{"compound": "Sc3InAl2N6", "space_group": "#38", "method": "DFT (r2SCAN)", "ΔEf [eV atom⁻¹]": -1.48}
{"compound": "AgGaSeS", "space_group": "#24", "method": "DFT (LDA)", "computed Eg [eV]": 0.51, "expt.": "AgGaSeS (alloy, I-42d): band gap = 2.33 eV (nanostructure, UV-vis absorption edge extrapolation)"}
{"compound": "Hf2CoPt3Si4", "space_group": "#21", "method": "DFT (LDA)", "remark": "doubtful: it includes the strain energy of another functional's geometry", "ΔEf [eV atom⁻¹]": -0.78}
{"compound": "wurtzite ZnTe", "method": "Stillinger-Weber (force field)", "cell volume per atom [Å³ per atom]": 28.4, "expt.": "volume = 27.59 Å³/atom (diffraction)"}
{"compound": "RbYS2", "space_group": "#166", "method": "DFT (PBEsol)", "ρ [g/cm3]": 3.745, "nearest-neighbor distance averaged over all atoms [angstrom]": 2.877, "a [angstrom]": 4.019, "lattice parameter c [angstrom]": 22.68, "mean bond length between the Rb site and its 6 nearest neighbours [angstrom]": 3.278, "expt.": "a = 4.044, c = 22.827 Å (302 K, diffraction)"}
{"compound": "SnNbS2Se2", "space_group": "P3m1", "method": "PBE+D3(BJ)", "average DOS within approximately ±0.2 eV of the Fermi level [states/eV per atom]": 0.527}
{"compound": "TiVN2", "space_group": "#25", "method": "SevenNet-l3i5 (machine-learned potential)", "lowest zone-centre optic mode frequency (negative when imaginary) [cm-1]": 169.5}
{"compound": "A15 Mo3Ga", "system": "under uniaxial strain of +0.75% in the [001] direction", "method": "DFT (PBE)", "cell volume per atom [Å³ per atom]": 15.4, "expt.": "unstrained Mo3Ga (Pm-3n): volume = 15.06 Å³/atom (40 K, diffraction)"}
{"compound": "Ru3Ir", "space_group": "#164", "method": "SCAN", "average DOS within approximately ±0.2 eV of the Fermi level [states/eV per atom]": 0.762}
{"compound": "In4GaP5", "space_group": "#8", "system": "under biaxial strain of +3% in the (010) plane", "method": "DFT (LDA)", "total energy per atom referenced to zero strain [meV per atom]": 18.74, "avg. in-plane stress (+ = tension) [GPa]": 4.149}
{"compound": "In2Ga2AlP5", "space_group": "#160", "method": "GFN1-xTB (tight binding)", "bulk modulus [GPa]": 70}
{"compound": "BaHfPCl", "space_group": "#160", "method": "PET-OMat-S (machine-learned potential)", "ΔEf [eV atom⁻¹]": -1.21}
{"compound": "K2MnS2", "space_group": "Ibam", "system": "-0.8% uniaxial strain along [100]", "method": "DFT (PBEsol)", "magnetic moment per atom [μ_B/atom]": 1.00}
{"compound": "LuNbO4", "space_group": "#13", "system": "under biaxial strain of -0.75% in the (001) plane", "method": "DFT (PBEsol)", "total energy per atom referenced to zero strain [meV per atom]": 1.399, "avg. in-plane stress (+ = tension) [GPa]": -2.195}
{"compound": "ScTaO4", "space_group": "#14", "system": "under biaxial strain of -2.4% in the (001) plane", "method": "PET-OMat-S (machine-learned potential)", "cell volume per atom [Å³ per atom]": 11.7}
{"compound": "Gd2Cu9Fe3Sb7", "space_group": "#174", "method": "PBE+U", "ΔEf [eV atom⁻¹]": -0.06}
{"compound": "HgZn3S2Te2", "space_group": "#156", "system": "under biaxial strain of -3% in the (0001) plane", "method": "PET-MAD-S 1.6 (machine-learned potential)", "total energy per atom referenced to zero strain [meV per atom]": 15.69, "avg. in-plane stress (+ = tension) [GPa]": -3.366}
{"compound": "Na2LiF3", "space_group": "#164", "system": "under biaxial strain of -1% in the (0001) plane", "method": "DFT (PBE)", "total energy per atom referenced to zero strain [meV per atom]": 1.081, "avg. in-plane stress (+ = tension) [GPa]": -1.096}
{"compound": "Ca6MgTl", "space_group": "R-3m", "system": "+3% biaxial strain in the (0001) plane", "method": "rev-vdW-DF2", "average DOS within approximately ±0.2 eV of the Fermi level [states/eV per atom]": 0.826}
{"compound": "Ga2NP", "space_group": "#156", "system": "+2% biaxial (0001) strain at constant perpendicular cell length", "method": "PBE+D3", "average DOS within approximately ±0.2 eV of the Fermi level [states/eV per atom]": 0.083}
{"compound": "InGaSb2", "space_group": "P3m1", "method": "PET-OMat-S+D3(BJ) (machine-learned potential)", "isotropic shear modulus μ (Hill approximation) [GPa]": 20.45, "Hill-averaged Young's modulus [GPa]": 52.93, "second-order elastic constant C11 [GPa]": 70.99, "second-order elastic constant C12 [GPa]": 31.85, "second-order elastic constant C13 [GPa]": 22.93, "second-order elastic constant C33 [GPa]": 88.43}
{"compound": "CuAlO2", "space_group": "#156", "method": "AM05", "cell volume per atom [Å³ per atom]": 11.0, "expt.": "CuAlO2 (R-3m): volume = 10.04 Å³/atom (diffraction)"}
{"compound": "bcc Fe", "space_group": "Im-3m", "method": "DFT (PBE)", "bulk modulus [GPa]": 193, "expt.": "bulk modulus = 168 GPa"}
{"compound": "InGaAlP3", "space_group": "#156", "method": "HSE06@PBE", "computed lowest direct band-gap energy E_dir [eV]": 1.622}